First-principles data

Ta (space group Im-3m), +0.5% isotropic strain within the (111) plane
functional: HSE
volume: 18 Å³ per atom
experiment: unstrained Ta (Im-3m): volume 18.01 Å³/atom (diffraction)

Pd2CuIn (space group P4/mmm)
functional: HSE
volume: 15 Å³ per atom

Hf3Ti2S5Se5 (space group Cm)
functional: BEEF-vdW
volume: 25 Å³ per atom

RhCo3 (space group Imm2)
functional: PET-OMat-S (machine-learned potential)
volume: 12 Å³ per atom

BaSnO3 (space group R-3), at 10 GPa
functional: mBEEF
volume: 15 Å³ per atom
experiment: BaSnO3 (Pm-3m) at ambient pressure: volume 13.87 Å³/atom (diffraction)

Sr4Pd8Bi3Sb (space group Fmm2), +3% isotropic strain within the (010) plane
functional: HSEsol
volume: 25 Å³ per atom

Ca4BiSe2Cl (space group I4/mmm)
functional: GGA-PBEsol
volume: 27 Å³ per atom

hcp Al (space group P63/mmc), +1.6% uniaxial strain along [0001]
functional: GGA-PBEsol
remark: doubtful: the k-mesh, or the interpolation on it, may be too coarse
volume: 17 Å³ per atom
experiment: unstrained Al (Fm-3m): volume 16.60 Å³/atom (diffraction)

HfTiNbGa (space group P4mm)
functional: GGA-PBEsol
volume: 17 Å³ per atom

L10 NiFe (space group P4/mmm)
functional: EAM (force field)
volume: 10 Å³ per atom
experiment: volume 11.49 Å³/atom (diffraction)

ordered ScSn0.5Ge0.5SbTe4 (space group Pm)
functional: r²SCAN+rVV10
volume: 31 Å³ per atom

GaAl4BP6 (space group Cm)
functional: r²SCAN
volume: 19 Å³ per atom

BaNiTe2O8 (space group R-3)
functional: SevenNet-0 (machine-learned potential)
volume: 15 Å³ per atom

Sr4Ru2CoNiSi4 (space group P1)
functional: MACE-MPA-0 (machine-learned potential)
volume: 24 Å³ per atom

C6H2B2Cl2O4 (space group P-1)
functional: LDA
volume: 12 Å³ per atom
experiment: volume 13.04 Å³/atom (100 K, diffraction)

Zr2TiS3Se3 (space group R3), uniaxial strain ε = -1% along [11-20]
functional: r²SCAN+D3(BJ)
volume: 23 Å³ per atom